DFT (PBEsol) predicts that MgZnGeSb2 (#187) has a volume of 25.8 Å³ per atom.
r2SCAN+D3(BJ)-ATM gives TaMoS4 (#187) a volume of 18.9 Å³ per atom.
DFT (PBE) gives lonsdaleite (carbon) (+2% (0001) biaxial strain) a volume of 5.9 Å³ per atom. Measurements on unstrained C (P63/mmc) find a volume of 5.56 Å³/atom (diffraction).
DFT (PBEsol) gives Cu4SiP10 (#160) a volume of 16.3 Å³ per atom.
CHGNet 0.3.0 (machine-learned potential) gives LiIr (#187) a volume of 13.6 Å³ per atom. In the lab, it shows a volume of 13.36 Å³/atom (diffraction).
GFN1-xTB (tight binding) predicts that PbGe5C2 (#156) (under an applied pressure of 1 GPa) has a volume of 18.8 Å³ per atom.
DFT (r2SCAN) gives Ta2Nb5VN8 (#156) (under an applied pressure of 6 GPa) a volume of 12.4 Å³ per atom.
PET-OMat-S (machine-learned potential) predicts that strontium titanate (#99) (under an applied pressure of 5 GPa) has a volume of 11.9 Å³ per atom. Experimentally, SrTiO3 (Pm-3m) at ambient pressure has a volume of 11.91 Å³/atom (diffraction).
DFT (r2SCAN) gives PbCuPF (#123) a volume of 18.9 Å³ per atom.
GFN1-xTB (tight binding) gives In6P5As (#21) a volume of 26.8 Å³ per atom.
PW91 predicts that SrAl2TiO6 (R32) (at 2.5 GPa) has a volume of 10.2 Å³ per atom.
PBEsol+D3 gives zinc oxide (#129) a volume of 12.1 Å³ per atom. As measured, ZnO (P63mc) has a volume of 11.90 Å³/atom (293 K, diffraction).
PET-OMAD-S (machine-learned potential) predicts that ZnTe (P63mc) has a volume of 28.0 Å³ per atom. When ZnTe (F-43m) is measured, the volume is 28.08 Å³/atom (diffraction).
SevenNet-l3i5 (machine-learned potential) gives IrCuAl5 (#8) a volume of 15.1 Å³ per atom.
DFT (r2SCAN) gives Cd2ZnTe3 (#44) (uniaxial strain ∥ [001]: +1.5%) a volume of 33.0 Å³ per atom.
DFT (PBEsol) gives ZrRuCo5Ge6 (#35) (-1.5% (010) biaxial strain) a volume of 12.9 Å³ per atom.
PET-MAD-S 1.6 (machine-learned potential) gives CuPt-ordered Ga2AsSb (R3m) a volume of 25.8 Å³ per atom.
PBE+U predicts that Ba2SrMn2O7 (#139) has a volume of 13.8 Å³ per atom.
MACE-MPA-0 (machine-learned potential) predicts that CaCdPb (#189) has a volume of 28.3 Å³ per atom.
DFT (r2SCAN) gives NbN (Fm-3m) a volume of 11.0 Å³ per atom. Experiment gives it a volume of 10.50 Å³/atom (diffraction).
DFT (PBE) gives Cd4CI4 (#139) a volume of 26.8 Å³ per atom.
rev-vdW-DF2 gives Ba2BiTaO6 (Pmm2) a volume of 17.7 Å³ per atom.
PET-MAD-S 1.6 (machine-learned potential) predicts that CdGeNAs (#156) has a volume of 19.5 Å³ per atom.
revPBE gives CdZn5S6 (#156) a volume of 21.7 Å³ per atom.
DFT (r2SCAN) gives Ca3Pb (Pm-3m) (+2% biaxial strain in the (110) plane) a volume of 33.3 Å³ per atom.
DFT (LDA) predicts that ZrSn2GeSi2N8 (#6) (uniaxial strain ∥ [001]: -3%) has a volume of 13.4 Å³ per atom.
TPSS gives δ-tantalum nitride a volume of 10.8 Å³ per atom. Measurements on TaN (P6/mmm) find a volume of 11.31 Å³/atom (diffraction).
DFT (PBEsol) gives Cs2InCoF6 (#225) (remark: doubtful) a volume of 16.7 Å³ per atom.
rev-vdW-DF2 predicts that HS (#186) has a volume of 13.2 Å³ per atom.
SevenNet-l3i5 (machine-learned potential) gives Sc2AlN3 (R3) a volume of 12.7 Å³ per atom.
MACE-MPA-0+D3(BJ) (machine-learned potential) predicts that Sc5GaN6 (#123) (-2% (001) biaxial strain) has a volume of 10.7 Å³ per atom.
DFT (PBE) gives ZrTiN2O (#9) a volume of 11.8 Å³ per atom.